Compound, Symmetry, System, Theory, Remark, Calculated bandgap [eV], experiment
rhombohedral PtMnF6 (10-10) surface, "R-3, No. 148", 4.5 Å film, hybrid DFT (HSE06), not the ground state, 1.16, -
monoclinic SnZr2Hf2S10, "C2/m, No. 12", "two-dimensional crystal, 1 layer", HSE06+D3(BJ), -, 1.84, -
tetragonal CoRuLaB2 (100) surface, "I-4m2, No. 119", 9.4 Å film, BEEF-vdW, -, 0.00, -
chalcopyrite CuBS2, -, -, DFT (r2SCAN), -, 1.96, "optical gap = 3.61 eV (at an unstated temperature, by diffuse reflectance, on a powder)"
orthorhombic Ti3WO8 (010) surface, "Immm, No. 71", 9.8 Å film, hybrid DFT (HSE06), -, 0.00, -
monoclinic ZrTe2 (110) surface, "C2/m, No. 12", 10.7 Å film, hybrid DFT (HSE06), -, 0.00, -
tetragonal GaIn3Mg4 (110) surface, "P4/mmm, No. 123", 9.1 Å film, HSE12, -, 0.00, -
tetragonal ZnRu5Ta4, "P4/mmm, No. 123", -, HSE12, -, 0.00, -
Al6Cu3Ir, -, "(11-20)-oriented slab, about 8 Å thick, with Co for the outermost Al", hybrid DFT (HSE06), -, 0.00, -
orthorhombic CdCaOS, "Pmm2, No. 25", -, MVS, -, 1.64, -
monoclinic Au2La3Si4, "C2/m, No. 12", -, optB88-vdW, -, 0.00, -
rhombohedral VZrHfS6, "R3, No. 146", "two-dimensional crystal, 2 layers", rMS-RPBEl, -, 0.00, -